zinc-blende CdTe (space group F-43m) / LDA / calculated band gap 0.60 eV [experiment: band gap 1.5 eV (zinc blende)]
O6Pb2RuSn (space group P4/mmm, #123) / LDA / calculated band gap 0.00 eV
Ga3InSe3Te (space group P3m1, #156) / PBE+D3 / calculated band gap 0.22 eV
MgO2Zn (space group P3m1, #156), +1.5% biaxial strain in the (0001) plane / HSE06@PBE / calculated band gap 3.05 eV [experiment: Mg0.5Zn0.5O (alloy): band gap 4.5 eV (film)]
Ca2HfO6Zr (space group R3m, #160) / SCAN / calculated band gap 4.21 eV
1T-hafnium(IV) selenide, -1.5% biaxial strain in the (0001) plane / rev-vdW-DF2 / calculated band gap 0.25 eV [experiment: unstrained HfSe2 (CdI2 type, P-3m1): band gap 1.13 eV (indirect, optical absorption)]
As2CaCd2 (space group P-3m1, #164) / GW (G0W0@PBE) / calculated band gap 0.71 eV
zirconium oxide (ZrO2) (space group P42/nmc, #137), +2% uniaxial strain along [110], other dimensions held / GW (G0W0@PBE) / calculated band gap 5.28 eV [experiment: unstrained ZrO2 (tetragonal, P42/nmc): band gap 5.8 eV]
rutile MgF2 (space group P42/mnm), -3.6% biaxial strain in the (001) plane / GGA-PBE / calculated band gap 7.29 eV [experiment: unstrained MgF2 (P42/mnm): band gap 12.4 eV (reflectance)]
SnZnO2 (space group P4/nmm) / PBE0@PBE / calculated band gap 2.55 eV
TiMoN2O2 (space group C2/m) / HSE / calculated band gap 2.59 eV
AsIn2P (space group P-4m2, #115), -2.4% biaxial strain in the (001) plane / HSEsol+SOC / calculated band gap 0.75 eV
TaNb3C4 (space group P-6m2), +1.6% biaxial strain in the (0001) plane / optB86b-vdW / calculated band gap 0.00 eV
10H-zinc(II) sulfide, -3% uniaxial strain along [1-100] / HSE06@PBE / calculated band gap 3.34 eV [experiment: unstrained ZnS (sphalerite, F-43m): band gap 3.6 eV (at Γ)]
Ba2NaRuO6 (space group Fm-3m) / GGA-PBE / calculated band gap 0.00 eV
IrCo2 (space group C2/m) / LDA / calculated band gap 0.00 eV